{"formula": "LuRb2SbTe4", "sg": "P2/m", "xc": "optB86b-vdW", "calculated band gap [eV]": 1.24}
{"formula": "L21 InCu2Zr", "xc": "TPSS", "calculated band gap [eV]": 0.00}
{"formula": "Ba3As2P4N8O6", "sg": "P-1", "case": "-2.4% uniaxial strain along [001]", "xc": "r2SCANh", "calculated band gap [eV]": 5.27}
{"formula": "zinc-blende BeS", "case": "biaxial ε∥ = -1%, (110) plane", "expt.": "unstrained BeS (F-43m): band gap = 5.5 eV", "xc": "sX-LDA", "calculated band gap [eV]": 3.44}
{"formula": "Sn5Ge2Si3", "sg": "Imm2", "case": "biaxial ε∥ = -1.6%, (100) plane", "xc": "HSE06", "calculated band gap [eV]": 0.00}
{"formula": "In2K3Br5", "sg": "I4/mmm", "case": "applied [110]–[001] shear of +2.25%", "xc": "HSE06", "calculated band gap [eV]": 2.52}
{"formula": "CsRbCdSnCl6", "sg": "R3", "xc": "HSE06", "calculated band gap [eV]": 2.81}
{"formula": "SnPtS2Se", "sg": "C2/m", "xc": "HSE06", "calculated band gap [eV]": 1.66}
{"formula": "RbCdBiF6", "sg": "P312", "case": "on the lattice of RbHgBiF6", "xc": "r2SCAN+D3(BJ)", "calculated band gap [eV]": 4.94}
{"formula": "In3GaSe4", "sg": "R3m", "case": "+1.6% uniaxial strain along [11-20]", "xc": "optB86b-vdW", "calculated band gap [eV]": 0.19}
{"formula": "TaBa2ScO6", "sg": "Amm2", "expt.": "TaBa2ScO6 (Fm-3m): band gap = 4.66 eV (powder, diffuse reflectance)", "xc": "rev-vdW-DF2", "calculated band gap [eV]": 1.53}
{"formula": "TiCuZnAl", "sg": "Pmmm", "xc": "MS-B86bl", "calculated band gap [eV]": 0.00}